First-principles data

vdW-DF2 run on CaC2-type LuC₂ [I4/mmm, no. 139] finished: formation energy = -0.29 eV/atom [experiment: formation enthalpy = -117 kJ/mol (298 K)]
PBE+U run on dwornikite (NiSO₄·H₂O) finished: lattice constant a = 6.789 Å, lattice constant b = 7.889 Å, lattice constant c = 7.563 Å, cell angle β = 115.98 degrees [experiment: a = 6.829, b = 7.605, c = 7.463 Å (monoclinic kieserite type (alpha), single crystal, 293 K, C2/c setting, single-crystal XRD, on the paper's own axes)]
PBE0 run on α-SnSe [Pnma, no. 62] finished: elastic constant C33 = 30.3 GPa, elastic constant C44 = 31.1 GPa, elastic constant C66 = 17.6 GPa
BLYP run on W5B21 [P63/m] finished: isotropic shear modulus = 224 GPa, isotropic Young's modulus = 523 GPa, isotropic Poisson's ratio = 0.167
HSE06 with spin-orbit coupling run on γ-Sn₃N₄, geometry optimized with r2SCAN finished: calculated band gap = 1.64 eV [experiment: band gap = 1.55 eV (γ, spinel)]
r2SCAN0 run on In₂Li₂SiSe₆ [Cc, no. 9] finished: calculated band gap = 3.48 eV [experiment: band gap = 2.54 eV (powder)]
r2SCAN+D4 run on YTe₃ [Cmcm, no. 63] finished: longitudinal speed of sound = 3.38 km/s, transverse speed of sound = 1.88 km/s, Debye temperature = 190 K [experiment: Debye temperature = 184 K (in the charge-density-wave state, from the low-temperature heat capacity, on a single crystal)]
LDA run on alpha-Zr [P63/mmc] finished: longitudinal speed of sound = 4.52 km/s, transverse speed of sound = 2.03 km/s, Debye temperature = 243 K [experiment: longitudinal speed of sound = 4650 m/s (hexagonal, 298 K), transverse speed of sound = 2.357 km/s (hcp, polycrystal, 97.6% purity, textured), Debye temperature = 280 K (calorimetric, Debye specific-heat fit)]